With PBEsol, we obtain for hexagonal Zr-Pt-Ga compound ZrPtGa (P6₃/mmc) (+0.75% strain applied along the [112̄0] axis) (remark: without LO-TO splitting) a highest phonon wavenumber at q = 0 (without LO–TO splitting) of 260 cm⁻¹. Calculations on ZnNbF6 (P312) (at 10 GPa) with LDA yield a mean atomic volume of 11 Å^3/atom. With r2SCAN+SOC, we obtain for tetragonal hafnium titanium aluminum boride (HfTi₂AlB) (P4/mmm) a calculated electronic band gap of 0.0 eV. Calculations on orthorhombic silver gallium diselenide (AgGaSe₂) (Amm2) with r2SCAN yield a mean atomic volume of 23 Å^3/atom. In the lab, AgGaSe2 (I-42d) shows a volume of 24.42 Å³/atom (diffraction). With PBEsol, we obtain for rhombohedral MgZnGe₂O₆ (R3) a B_0 of 179 GPa. Calculations on orthorhombic Mg-Zn compound Mg₃Zn₂ (Immm) with rev-vdW-DF2 yield a calculated electronic band gap of 0.0 eV. With r2SCAN+D3(BJ), we obtain for cubic RhAsSe (P2₁3) (external pressure of 5 GPa) a minimum optical phonon frequency ω_min at the Γ point (imaginary modes negative) of 133.0 cm⁻¹, a mean clamped-ion dielectric constant of 17.88, a polarization-averaged long-wavelength refractive index of 4.229 and a double refraction (n_e − n_o) of 0.000. With PBEsol, we obtain for orthorhombic Ba₄Mg₂PtAuSn₄ (Imm2) a Debye temperature (elastic) of 156.1 K.